DFT results

PdPtSi2 (P21/m), neutral Pd antisite on the Si site (Pd_Si) (site 2 of 2), biaxial ε∥ = -3%, (010) plane in the ordered lattice's basis, cell size 32 atoms, μi at pure-element values; PET-OMat-S (machine-learned potential); ΔEf 0.97 eV
AlCo2Si2(11-20) slab (P-3m1), 7.8 Å thick layer; DFT (PBEsol); electron work function 4.91 eV
TaTiGe2Si2 (C2); DFT (PBEsol); density of states N(E) averaged over approximately EF ± 0.4 eV 0.308 states/eV per atom
Ag2O (P42/nnm), Zn at the Ag position (Zn_Ag), -0.8% (001) epitaxial strain, dopant fraction 1/16; PET-OMat-S (machine-learned potential) (remark: doubtful: it relaxed to a cell whose proportions differ from the given one's by over 8%); ΔE_sub -1.03 eV
ordered TiNiSi0.25Ge0.75 (P-43m); DFT (PBEsol) (remark: doubtful); directionally averaged hole effective mass (harmonic mean) 0.914 mₑ
ordered PbTe0.5S0.5 (P4/mmm); DFT (PBE); formation energy referenced to the Fm-3m phases of PbS and PbTe 86.41 meV/atom
Ge-I(1 1 1) slab, hydrogen-terminated film, 9.9 Å thick; DFT-LDA; valence band maximum below the vacuum level 4.03 eV
GeSi2 (C2/m); GFN1-xTB (tight binding); calculated electronic gap between occupied and empty levels 0.125 eV
ordered ZnS0.5Te0.5(11-20) slab (P3m1), 8.1 Å thick layer; revPBE; specific surface energy 0.12 J/m2
ordered BiSBr0.75Cl0.25 (Pm); PET-MAD-S 1.6+D3(BJ) (machine-learned potential); K0 23 GPa
Nb3CN2 (P-6m2), neutral C antisite on the N site (C_N), relative to the pure elements, supercell of 24 atoms; PET-OMat-S (machine-learned potential); ΔEf 1.92 eV
SnHfO4 (P21/m); SCAN (remark: doubtful: it includes the strain energy of another functional's geometry); formation energy from the elements -2.83 eV/atom
Na3Cl2Br (P-6m2), (11-20) surface, 4.0 Å film; PBE+D3(BJ) (remark: doubtful: it includes the strain energy of another functional's geometry); specific surface energy 0.29 J/m2
FePTe3 (R-3), two-dimensional (2D) nanosheet, 1 ML; DFT-LDA (remark: doubtful); electron work function 4.88 eV
V2CdO6 (C2/m); DFT (r2SCAN); average volume per atom 13.6 Å³ per atom [experimental value: volume 12.01 Å³/atom (diffraction)]
RhSn (P213), (001) surface, 10.3 Å film; DFT (r2SCAN); density of states N(E) averaged over approximately EF ± 0.2 eV 0.495 states/eV per atom
ordered Sc0.8In0.2N(1 0 0) slab (C2/m), 18.4 Å thick layer; B3LYP+D3(BJ); calculated smallest direct gap 1.537 eV
δ-GaSe (P63mc), sheet, 1 layer; PBEsol+D3(BJ); valence band maximum below the vacuum level 5.91 eV [experimental value: GaSe (phase not stated): ionisation energy 5.4 eV]
Cs2AgSbCl6 double perovskite (Fm-3m); DFT (r2SCAN); ⟨ε∞⟩ 4.097; directionally averaged long-wavelength refractive index 2.024; linear birefringence (e-ray index minus o-ray index) 0.000
Mo(0 0 1) slab (Im-3m), 15.8 Å thick layer; DFT (PBE); electron work function 3.84 eV [experimental value: work function 4.5 eV (single crystal, (001) face, thermionic emission)]
SnTaS3Se (Pm), two-dimensional (2D) nanosheet, 1 ML; optB88-vdW (remark: doubtful); electron work function 5.71 eV
ScGaO3 (R32); MACE-MPA-0 (machine-learned potential); average volume per atom 11.0 Å³ per atom
B1 LaAs, Ca at the La position (Ca_La), dopant: Ca, 6.25%; DFT (PBE); unit-cell edge length a 6.188 Å; average distance from the impurity site to the 6 nearest atoms 3.113 Å; volumetric strain based on volume per atom -0.320 %
YScGaN3 (P3m1), Pb substituting for Sc, 1 in 4; MACE-MPA-0 (machine-learned potential); ΔE_sub 6.51 eV
ZnSiAs2 (I212121), neutral Zn antisite on the Si site (Zn_Si), -1% biaxial epitaxial strain on (100) (ordered-phase indexing), 32-atom simulation cell; DFT (PBEsol); calculated largest eigenvalue gap in the neighborhood of the Fermi level 0.830 eV; calculated electronic gap between occupied and empty levels 0.000 eV [experimental value: undoped ZnSiAs2 (chalcopyrite, I-42d): band gap 1.7 eV (298 K)]
ZnIrHfCa (F-43m), neutral Ca antisite on the Zn site (Ca_Zn), relative to the pure elements, supercell of 32 atoms; PET-MAD-S 1.6 (machine-learned potential); ΔEf 1.60 eV
CsCl-type RuHf(1 1 0) slab, 6.8 Å thick layer; PW91+SOC; calculated VBM–CBM gap 0.00 eV
InSbSeSTe, sheet; PBE+D3 (remark: doubtful: it includes the strain energy of another functional's geometry); mixing energy relative to isostructural InSbSe2Te and InSbS2Te sheets 3.667 meV/atom
CdPbSeTe(11-20) slab (R3m), 4.4 Å thick layer; HSE06@PBE; electron affinity 2.99 eV
PbCaF4 (R-3m), neutral F-site vacancy (V_F) (next to 1 Ca, 6 F and 3 Pb), 24-atom supercell under -1% (0001) biaxial strain ({111} of the parent cubic lattice); DFT (PBE) (remark: doubtful); total spin moment per cell 0.125 Bohr magnetons; maximum site-projected spin moment 0.030 Bohr magnetons
CdPdCa2(0 1 0) slab (Amm2), 4.2 Å thick layer; DFT (PBE); density of states N(E) averaged over approximately EF ± 0.2 eV 0.550 states/eV per atom
Ag3Zn (Imm2); DFT (PBEsol); mean interatomic distance between silver and its 12 nearest neighbouring atoms 2.832 Å